Simulation summary

| Compound | Space group | Case | Method | Remark | Result | experimental value |
|---|---|---|---|---|---|---|
| ZrTi3N4 | R-3m | +1.6% biaxial strain in the (0001) plane | r²SCAN | - | DOS within ~0.2 eV of E<sub>F</sub> 0.397 states/eV per atom | - |
| pseudobrookite-type MgTi<sub>2</sub>O<sub>5</sub> | - | (100) biaxial strain, ε = +2% | GFN1-xTB (tight binding) | doubtful | electron band mass 2.27 m0 | - |
| tetragonal KNbO<sub>3</sub> | - | (001) biaxial strain, ε = -2.4% | HSE06@PBE | - | theoretical E<sub>gap</sub> 3.63 eV | - |
| HfTiSnSiO<sub>8</sub> | I-4m2 | - | HSE | - | theoretical E<sub>gap</sub> 4.26 eV | - |
| In<sub>5</sub>Ga<sub>3</sub>Se<sub>8</sub> | P3m1 | under +2.4% shear between [0001] and [1-100] | rev-vdW-DF2 | - | theoretical E<sub>gap</sub> 0.15 eV | - |
| Mo2Ru3Co | Cm | +1.6% uniaxial strain along [010] | SevenNet-l3i5 (machine-learned potential) | - | mean atomic volume 14.2 Å3/atom | - |
| GeSiO<sub>4</sub> | P2/c | (001) biaxial strain, ε = +1% | GGA-PBE | - | mean atomic volume 8.8 Å3/atom | - |
| ZrCo<sub>6</sub>Ge<sub>6</sub> | P6/mmm | (11-20) biaxial strain, ε = +0.8% | LDA | - | DOS within ~0.4 eV of E<sub>F</sub> 0.737 states/eV per atom; strain energy per atom 2.193 meV atom⁻¹; ⟨σ<sub>∥</sub>⟩ (tension positive) 3.463 GPa | - |
| Sr<sub>2</sub>TiGeO<sub>6</sub> | Fm-3m | - | PBEsol+U | - | Hill shear modulus 119.8 GPa; aggregate Young's modulus Y (VRH) 295.9 GPa; C<sub>11</sub> 328.4 GPa; C<sub>12</sub> 114.8 GPa; C<sub>44</sub> 129.4 GPa | - |
| wurtzite MgS | P63mc | - | PET-OMat-S (machine-learned potential) | - | C<sub>44</sub> 18.27 GPa; isotropic Poisson ratio (VRH) 0.354; longitudinal acoustic velocity (polycrystalline average) 6.226 km/s; speed of sound (shear waves, polycrystal) 2.957 km/s; θ<sub>D</sub>^el 347.9 K | - |
| Ag<sub>2</sub>CdTiO<sub>4</sub> | P-3m1 | - | GGA-PBEsol | - | formation enthalpy -1.21 eV per atom | - |
| HfWO<sub>5</sub> | I4mm | under 4 GPa pressure | r²SCAN | - | cell length a 5.272 Å; c lattice constant 9.381 Å; density 5.635 g cm⁻³; avg. NN distance r<sub>NN</sub> 1.853 Å; distance from oxygen to the closest atom in its first coordination shell 1.802 Å; longest center-to-vertex distance in the O coordination polyhedron 1.990 Å | - |
| BiSb<sub>3</sub>Se<sub>2</sub>Te<sub>4</sub> | - | two-dimensional structure, uniaxial strain of +0.8% in the sheet plane, transverse to the shortest primitive vector | GGA-PBEsol | - | cell length a 4.167 Å; unit cell dimension b 7.298 Å; avg. NN distance r<sub>NN</sub> 2.966 Å; separation of the outermost nuclei along the surface normal 7.066 Å; distance from selenium to the closest atom in its first coordination shell 2.986 Å; longest center-to-vertex distance in the Se coordination polyhedron 3.038 Å | - |
| MgGePBi | R3m | ε = +1.6% along [1-100], all other strain components zero | PBE+SOC | - | mean Fermi velocity ⟨v<sub>F</sub>⟩ 7.806 10⁵ m/s | - |
| CuInO<sub>2</sub> | R3m | - | SevenNet-l3i5 (machine-learned potential) | - | formation enthalpy -0.88 eV per atom | - |
| 2H-WSSe | P63mc | - | PBE+D3(BJ) | - | mean atomic volume 18.5 Å3/atom | - |
| ZnO | P4/mmm | - | r²SCAN+rVV10 | - | mean atomic volume 13.5 Å3/atom | ZnO (P63mc): volume = 11.90 Å³/atom (293 K, diffraction) |
| TaNbN2 | Imm2 | - | GGA-PBEsol | - | compression modulus 350 GPa | - |
| Ag<sub>3</sub>Pt<sub>3</sub>Si<sub>2</sub> | Pmmm | at the lattice parameters of Pd<sub>3</sub>Pt<sub>3</sub>Si<sub>2</sub> | GGA-PBEsol | - | avg. NN distance r<sub>NN</sub> 2.648 Å; mean distance between the silver site and the 12 closest atoms 2.723 Å | - |
| MoAg | P4/nmm | - | GGA-PBE | - | density 9.882 g cm⁻³; avg. NN distance r<sub>NN</sub> 2.706 Å; cell length a 3.266 Å; c lattice constant 6.421 Å; mean distance between the molybdenum site and the 14 closest atoms 2.975 Å | - |
| YScAl2N4 | R-3m | - | WC | doubtful: it includes the strain energy of another functional's geometry | formation enthalpy -1.49 eV per atom | - |
| TiMnSn | P321 | - | GGA-PBE | - | formation enthalpy -0.09 eV per atom | - |
| CoAgAl<sub>5</sub> | Cm | - | MACE-MPA-0 (machine-learned potential) | - | formation enthalpy -0.13 eV per atom | - |
| β-cristobalite SiO<sub>2</sub> | I-42d | - | GGA-PBE | - | mean atomic volume 15.6 Å3/atom | SiO2 (P3221): volume = 13.03 Å³/atom (diffraction) |